Computed values

We ran rigid-ion Morse (force field) on TiSn3O8 (Immm) (under biaxial strain of -2% in the (001) plane) and found that its volume is 11 Å³ per atom.
We ran MACE-MPA-0 (machine-learned potential) on 27H-silicon carbide and found that its volume is 11 Å³ per atom. In the lab, SiC (R3m) shows a volume of 10.34 Å³/atom (diffraction).
We ran MACE-MPA-0 (machine-learned potential) on Y6Ir4AgAu (I4/mmm) and found that its lowest optical phonon frequency at Γ (imaginary shown as negative) is 47.77 cm⁻¹.
We ran DFT-LDA on Co2PtNi (Pmmm) and found that its local orbital moment on the most magnetic species is 0.069 μB, its polycrystalline Poisson's ratio ν (Hill average) is 0.291, its longitudinal sound speed in the polycrystalline material is 5.722 km s⁻¹, its transverse sound velocity v_t of the polycrystalline aggregate is 3.105 km s⁻¹ and its θ_D^el is 458.4 K.